Nb5In2Sn in I4/mmm by SevenNet-l3i5 (machine-learned potential) -> elastic constant C11 143.5 GPa, elastic constant C12 150.3 GPa, elastic constant C13 122.6 GPa, elastic constant C33 187.5 GPa, elastic constant C44 33.20 GPa
MnNi2Ga3 in P4/mmm by hybrid DFT (HSE06) (remark: not the ground state) -> magnetic moment 0.0 μB/atom
Zr2SnSSe5 in P3m1 by r²SCAN+D3(BJ) -> formation energy -1.2 eV/atom
Fr3RbK2Bi2 in P3m1 by PET-MAD-S 1.6 (machine-learned potential) -> shear modulus (Hill average) 5.26 GPa, Young's modulus (Hill average) 13.46 GPa, elastic constant C11 16.54 GPa, elastic constant C12 7.66 GPa, elastic constant C13 6.07 GPa, elastic constant C33 18.98 GPa
C5FeS5 in C2/c by hybrid DFT (HSE06) -> computed band gap 2.8 eV
Li4SiGeS6 in Cm, -1.5% biaxial strain in the (001) plane by hybrid DFT (HSE06) -> volume 19 Å³/atom
CH3SiNO in Pnma, ε_biax = +1% in the (001) plane by HSE06+D3 -> volume 13 Å³/atom
cadmium cyanamide in R-3m by DFT (PBEsol) -> elastic constant C33 265.2 GPa, elastic constant C44 11.77 GPa, Poisson's ratio (Hill average) 0.386, longitudinal speed of sound in a polycrystal 5.202 km/s, transverse speed of sound in a polycrystal 2.242 km/s, elastic Debye temperature 319.8 K
V5Pd7 in C2/m by DFT (PBEsol) -> formation energy -0.2 eV/atom
Hf3AuN in Pm-3m by rVV10 -> volume 17 Å³/atom
Mn3FeNi4 in P4/mmm by hybrid DFT (HSE06) -> density of states within about 0.2 eV of the Fermi level 0.217 states/eV per atom, spin polarisation near the Fermi level 2.55 %, largest spin moment on one atom 3.967 μB
Ga5InP4Sb2 in P3m1 by PET-OMAD-S (machine-learned potential) -> shear modulus (Hill average) 30.14 GPa, Young's modulus (Hill average) 78.11 GPa, elastic constant C11 106.4 GPa, elastic constant C12 46.79 GPa, elastic constant C13 32.97 GPa, elastic constant C33 136.8 GPa
Pt2Pd2Fe5 in C2/m by DFT (PBEsol) -> magnetic moment 1.7 μB/atom
MnAlCl6 in C2/m by r²SCAN+rVV10 -> density 2.743 g/cm³, mean distance to the nearest neighbour 2.296 Å, lattice constant a 11.81 Å, lattice constant b 10.51 Å, lattice constant c 5.878 Å, β of the conventional cell 102.0 °
CdCoAl4O8 in F-43m by DFT (PBEsol) -> bulk modulus 195 GPa
GeBr2 in P63mc by hybrid DFT (HSE06) -> computed band gap 2.9 eV
C18H14O2Se2 in P-1, (010) plane strained biaxially by +1.5%, remaining dimensions unchanged by SCAN+rVV10 -> computed smallest direct gap 1.152 eV
PdV2AsTe in P2_1/m by PBEsol+DMFT -> largest lasting moment of a d shell in the paramagnet 0.468 μB, largest instantaneous moment of a d shell 1.951 μB, mass enhancement of the quasiparticles 1.430
Mo2IrGe2 in P4/mbm by MACE-MPA-0 (machine-learned potential) -> formation energy 0.1 eV/atom
CB4Cl6O in R3m, under 1 GPa by GLLB-SC (remark: doubtful) -> hole mass (harmonic mean over directions) 4.392 m_e
VNiGe in P-6m2 by DFT (r2SCAN) -> volume 13 Å³/atom
SnGeIn2O5 in P3m1 by DFT (r2SCAN) -> hole mass (harmonic mean over directions) 1.037 m_e
lithium cyanamide in I4/mmm, ε_biax = -0.5% in the (001) plane by DFT (PBEsol) -> electron effective mass 0.73 m_e
Au2ZnGa3 in Pn-3m by r²SCAN+SOC -> volume 18 Å³/atom
MgHg2S3 in Cm, Imm2 order by DFT (PBEsol) -> energy relative to the Cc order -0.268 meV/atom
C4H12F4O2Se2Sn2 in P-1, under 4 GPa by HSE06+D3(BJ) -> computed band gap 4.5 eV
LaSb in P4/mmm by DFT (PBEsol) -> volume 30 Å³/atom [measured: LaSb (Fm-3m): volume 34.35 Å³/atom (diffraction)]
TaTe2 in Fmm2 by r²SCAN+D3(BJ) -> density of states within about 0.2 eV of the Fermi level 0.843 states/eV per atom, mean Fermi velocity 2.834 10⁵ m/s
HfCuIn in P-62m by DFT (r2SCAN) -> density 10.99 g/cm³, mean distance to the nearest neighbour 2.678 Å, lattice constant a 6.806 Å, lattice constant c 4.032 Å, mean distance from the In site to its 12 nearest neighbours 2.943 Å
Sr3TiPbO7 in I4mm by DFT (PBEsol) -> lowest optical phonon at the zone centre (negative if imaginary) -199.7 cm⁻¹, mean electronic relative permittivity 5.110, long-wavelength refractive index (mean over directions) 2.260
Mg5PbSSe5 in R3 by RS-DDH -> computed band gap 2.6 eV
Ti3Nb3Ge4 in Amm2, +1% biaxial strain in the (001) plane by BEEF-vdW -> density of states within about 0.2 eV of the Fermi level 0.426 states/eV per atom, energy relative to the unstrained cell 2.684 meV/atom, mean in-plane stress, positive in tension 2.669 GPa